DFT results

PBE predicts that CrHSeS (I4₁md, #109) has a calculated direct band gap of 1.00 eV.
r2SCAN predicts that guyanaite (CrO₂H) (Pnnm, #58) has a volume of 7.6 Å³ per atom. Measurements on CrO2H (Pmn21) find a volume of 7.82 Å³/atom (diffraction).
HSE06 gives Sr2SnSe4 (I41/a) a calculated direct band gap of 2.97 eV.
r2SCAN (on a learned potential's structures, which DFT didn't relax again where its forces were small, with any size correction from that potential's own relaxations) gives Be₂Rh₃Si (P-3m1, #164) (ion: Be, by: vacancy, directions: 1) a beryllium vacancy migration energy of 1.45 eV.
GW (G0W0 from r2SCAN) gives SnZr₂SrS₆ (P2₁/m, #11) (start: r²SCAN) a calculated VBM–CBM gap of 1.92 eV.
r2SCAN+rVV10 predicts that CsSb (P2₁2₁2₁, #19) has a volume of 46.3 Å³ per atom. Measurements on it find a volume of 46.16 Å³/atom (diffraction).
PBE predicts that V₂CH (R-3m, #166) has a heat of formation of -0.47 eV/atom.
r2SCAN+U predicts that V₁₂K₅O₆F₁₇ (P4/mmm, #123) has a calculated direct band gap of 0.99 eV.